Computed values

1. WNi6Pt5 (Immm, #71): r²SCAN volume 13 Å^3/atom
2. C16H16CuN4O8 (P-1): r2SCAN+rVV10 volume 9 Å^3/atom; vs lab value: volume = 9.43 Å³/atom (293 K, diffraction)
3. Ba7Ca2Mn3Cr2O20 (C2/m, #12): r2SCAN+U volume 15 Å^3/atom
4. La2Ni4IrSb3 (P-4m2, #115): r²SCAN volume 19 Å^3/atom
5. Sc4Ir2PtZn (R-3m, #166): r²SCAN volume 17 Å^3/atom
6. SrLaGa3 (Cmcm, #63): r²SCAN volume 27 Å^3/atom
7. YPSe3S (P-1, #2): r2SCAN+rVV10 volume 26 Å^3/atom
8. Hf2BTe (R-3m, #166): r²SCAN volume 19 Å^3/atom
9. LiAlSeS (Cc, #9): r²SCAN volume 21 Å^3/atom
10. Mn5Si3 (I4mm): r²SCAN volume 12 Å^3/atom; vs lab value: Mn5Si3 (P63/mcm): volume = 12.38 Å³/atom (diffraction)
11. BaAl2Si2 (Pnma, #62): r²SCAN volume 23 Å^3/atom; vs lab value: volume = 23.12 Å³/atom (10 K, diffraction)
12. NaBaFeCmO6 (F-43m, #216): r2SCAN+U volume 13 Å^3/atom
13. Tl3U2VSe6 (C2/m, #12): r2SCAN+rVV10 volume 28 Å^3/atom
14. tetragonal perovskite potassium niobate: r²SCAN volume 13 Å^3/atom; vs lab value: volume = 12.98 Å³/atom (diffraction)
15. La4Ni2Hg3 (P2/m, #10): r²SCAN volume 25 Å^3/atom
16. Sc4Ni3Cu2 (C2/m, #12): r²SCAN volume 16 Å^3/atom
17. C9H8MgN2O6 (Cc, #9): r2SCAN+rVV10 volume 9 Å^3/atom
18. RbPtGe2 (Cmcm): r²SCAN volume 25 Å^3/atom
19. LiCuPdCl6 (P4_2nm, #102): r²SCAN volume 21 Å^3/atom
20. La2YCoBi (P4/mmm): r2SCAN+rVV10 volume 28 Å^3/atom
21. BaSi2 (P4332): r²SCAN volume 26 Å^3/atom; vs lab value: BaSi2 (P-3m1): volume = 25.20 Å³/atom (diffraction)
22. K2H2P2O6·2H2O (P21/c): r²SCAN volume 12 Å^3/atom; vs lab value: volume = 11.71 Å³/atom (100 K, diffraction)
23. C20H26N4O6 (P-1): r2SCAN+rVV10 volume 9 Å^3/atom
24. Ba5Ag (C2/m, #12): r²SCAN volume 55 Å^3/atom
25. TiPN3 (P-1, #2): r²SCAN volume 10 Å^3/atom
26. L21 Fe2VSn: r²SCAN volume 14 Å^3/atom; vs lab value: volume = 13.23 Å³/atom (diffraction)
27. HfNb5C6 (C2/m, #12): r²SCAN volume 11 Å^3/atom
28. Cs2CaCrBr6 (C2/m, #12): r2SCAN+U+rVV10 volume 34 Å^3/atom
29. PbInNpBr6 (P-31c, #163): r2SCAN+rVV10 volume 38 Å^3/atom
30. LuRuO4 (P2_1/c, #14): r²SCAN volume 12 Å^3/atom
31. Sc3IrIn2 (Cmmm, #65): r²SCAN volume 20 Å^3/atom
32. Rb2BaOsO4 (I-4): r²SCAN volume 19 Å^3/atom